DFT results

[DFT-PBEsol] AlAs3Ga4N2 in R3m: E_form = -0.21 eV/atom
[optB88-vdW] Mo2SSe2Te in P3m1, (0001) plane strained biaxially by +3%: calculated energy gap = 0.00 eV
[v2-sregTM] Cu2EuSi2 in I4/mmm, at 16 GPa: D(E) averaged from about 0.2 eV below to about 0.2 eV above E_F = 1.105 states/eV per atom, spin polarisation of the electronic states near the Fermi level = 74.95 %, maximum local spin moment = 6.294 Bohr magnetons
[GW (G0W0 from r²SCAN)] CuInSSe in Cc: calculated energy gap = 0.34 eV [experiment: CuInSSe (alloy, I-42d): band gap 1.2 eV]
[DFT-r2SCAN] CaK2Se4Ti in P2/m: volume = 26.9 A^3/atom
[rev-vdW-DF2] Bi3SbSeTe5 in R3m, (0001) plane strained biaxially by +2%: volume = 33.7 A^3/atom
[r²SCAN+SOC] AlFe3 in I4/mmm: calculated energy gap = 0.00 eV [experiment: AlFe3 (Fm-3m): band gap 0 eV (metallic, no gap)]
[DFT-HSE06] Br2LiO4Sb3 in Amm2, (100) plane strained biaxially by +1%: lattice parameter along the a axis = 5.317 Å, b = 5.390 Å, unit cell dimension c = 12.50 Å, density ρ = 5.524 g/cc, mean nearest-neighbour distance = 2.349 Å, shortest Br nearest-neighbour distance = 3.245 Å